Calculated properties

Formula & Space group & Functional & Static dielectric constant κ & experiment \\
\hline
SrCaO$_{2}$ & P4/mmm & r2SCAN0 & 20.0 & - \\
pyrophanite (MnTiO$_{3}$) & - & r2SCAN+U, with HSE06's ε∞ & 21.2 & static permittivity 20.4 (ceramic, at microwave frequency) \\
beta-VO(SO4) & Pnma & r2SCAN+U, with HSE06's ε∞ & 7.5 & - \\
BiCu$_{7}$O$_{12}$ & Im$\bar{3}$ & r2SCAN+U, with PBEsol+U's ε∞ & 70.6 & - \\
Y3GaO6 & Cmc21 & HSE06 & 13.6 & - \\
YBiO$_{4}$ & P2$_{1}$/c & r2SCANh & 18.0 & - \\
Y$_{2}$BeO$_{4}$ & Pnma & r²SCAN & 13.1 & - \\
Ba3Al3N5 & P-1 & r²SCAN & 17.8 & - \\
Ti$_{3}$Ge$_{7}$O$_{20}$ & Cmmm & r²SCAN & 24.2 & - \\
Ba$_{2}$Nb$_{2}$O$_{7}$ & P$\bar{1}$ & r²SCAN & 10.9 & - \\
CdAl$_{4}$P$_{4}$Se & R3m & r2SCANh & 9.4 & - \\
scheelite-type CaMoO4 & I41/a & r2SCANh & 10.6 & static permittivity 10.79 (scheelite, tetragonal, ceramic, microwave dielectric measurement) \\